| Formula | Space group | Method | Result | experiment |
|---|---|---|---|---|
| rocksalt ZrN | Fm-3m | LDA | density of states within about 0.2 eV of the Fermi level 0.319 states/eV per atom; mean Fermi velocity 10.53 10⁵ m/s; shear modulus (Hill average) 170.4 GPa; Young's modulus (Hill average) 426.1 GPa; elastic constant C11 625.5 GPa; elastic constant C12 114.0 GPa | shear modulus = 159 GPa (NaCl type), Young's modulus = 500 GPa (cubic), C11 = 471 GPa (295 K, neutron scattering), C12 = 88 GPa (295 K, neutron scattering) |
| As1 Ga3 Sb2 | P3m1 | LDA | volume 26 Å³ per atom | - |